Simulation summary

According to PBEsol, Ga3BNP3 (space group Amm2) has a calculated Eg of 0.0 eV. According to PBEsol, the (110) surface of RuNiGe2 (space group P4/mmm) (8.5 Å film) has a calculated Eg of 0.0 eV. At the HSE06 level, wolframite-type ScNbO4 shows a calculated Eg of 5.1 eV. Experiment gives ScNbO4 (P2/c) an optical gap of 4.8 eV (from a fit with excitons, not a Tauc plot, at room temperature, by diffuse reflectance, on a powder). At the HSE06@PBE level, the (100) surface of beta-Ga2O3 (space group C2/m) (11.9 Å film) shows a calculated Eg of 4.0 eV. Measurements on bulk Ga2O3 (β, C2/m) find an optical gap of 4.7 eV (single crystal, (100) face, UV transmission). According to PBE0@PBE, a 2D form of Sn5ZnO6 (space group Pmm2) (2 monolayers) has a calculated Eg of 2.4 eV. At the r2SCAN+D3(BJ) level, a 2D form of InGa5Te6 (space group Cm) (1L nanosheet) shows a calculated Eg of 1.8 eV. At the rev-vdW-DF2 level, a 2D form of Janus SnSSe (space group P3m1) (2 monolayers) shows a calculated Eg of 0.7 eV. As measured, SnSSe (alloy, P-3m1) has a band gap of 1.59 eV (nanostructure, diffuse reflectance). At the HSEsol level, In2NAs (space group R3m) shows a calculated Eg of 0.0 eV. At the revPBE level, a (010)-oriented surface of HfTiS4 (space group Pc) (film thickness 6.2 Å) shows a calculated Eg of 1.2 eV. According to r²SCAN, Al5GaSb6 (space group Cm) has a calculated Eg of 1.3 eV. At the PBE+D3 level, a (0001)-oriented surface of Ag (space group R-3m) (film thickness 7.0 Å) shows a calculated Eg of 0.0 eV. Measurements on bulk Ag (Fm-3m) find a band gap of 0 eV (a metal, no gap). According to PBE+D3(BJ), a (110)-oriented surface of zinc-blende GaBi (film thickness 13.4 Å) has a calculated Eg of 0.0 eV.